Computed values

GGA-PBE predicts that ordered CoW0.5Mo0.5O4 (P2, #3) has a net magnetic moment of 0.5 μB per atom. LDA predicts that Ni2AgSn (Fm-3m, #225) (uniaxial strain ε = -3% along [111]) has a density of states within about 0.2 eV of the Fermi level of 0.532 states/eV per atom, a mean Fermi velocity of 6.441 10⁵ m/s, an energy relative to the unstrained cell of 9.738 meV/atom and a uniaxial stress, positive in tension of -8.090 GPa. GGA-PBEsol predicts that Zn4SiS6 (Cc, #9) has a mean distance from the Zn site to its 4 nearest neighbours of 2.373 Å. r²SCAN predicts that Cs2LiInCl6 (R-3m, #166) has a volume of 28 Å³ per atom. As measured, Cs2LiInCl6 (R-3m) has a volume of 28.02 Å³/atom (diffraction).